Computed values

Compound & Space group & Case & Theory & Result & experimental value \\
\hline
zinc-blende MgSe & F-43m & - & HSE06 & calculated smallest direct gap 3.627 eV & band gap 4.0 eV (zincblende) \\
Ga2Se2Te & I41md & -1% uniaxial strain along [001] & r2SCAN+SOC & calculated smallest direct gap 2.020 eV & - \\
Bi₃S₃O₂ & No. 139 & - & DSH & calculated smallest direct gap 0.806 eV & - \\
InAl₃P₃Sb & No. 25 & - & DD-PBE0 & calculated smallest direct gap 1.592 eV & - \\
CdMgZnSSe2 & Cc & -1.5% uniaxial strain along [010] & optB88-vdW & calculated smallest direct gap 1.512 eV & - \\
SrTe & P63/mmc & +1.2% uniaxial strain along [11-20] & GGA-PBEsol & calculated smallest direct gap 1.910 eV & unstrained SrTe (Fm-3m): smallest direct gap 3.6 eV (optical spectroscopy) \\
GaClBrI & No. 11 & - & DD-RSH-CAM+SOC & calculated smallest direct gap 5.778 eV & - \\
K2SrMgP2 & P-4m2 & on the lattice of K2CaMgP2 & mBJ & calculated smallest direct gap 2.706 eV & - \\
ClF & P21/c & at 6 GPa & HSE06+D3 & calculated smallest direct gap 3.744 eV & - \\
Ag2SnCdCl6 & R3 & - & GGA-PBEsol & calculated smallest direct gap 2.663 eV & - \\
HfSnS₄ & No. 156 & +1.5% uniaxial strain parallel to [1-100] & rVV10 & calculated smallest direct gap 1.551 eV & - \\
ScIn₂N₃ & No. 71 & - & HSE06 & calculated smallest direct gap 2.501 eV & - \\
SrBaO2 & I41/amd & - & DD-r2SCANH & calculated smallest direct gap 4.745 eV & - \\
YAuSe2 & C2/m & - & rev-vdW-DF2 & calculated smallest direct gap 1.907 eV & - \\
BaZnO2 & P3121 & -3% uniaxial strain along [1-100] & HSE06 & calculated smallest direct gap 3.932 eV; energy relative to the unstrained cell 4.512 meV/atom; uniaxial stress, positive in tension -2.851 GPa & - \\
Mg2Cd2S3Te & R3m & - & r²SCAN & calculated smallest direct gap 0.981 eV & - \\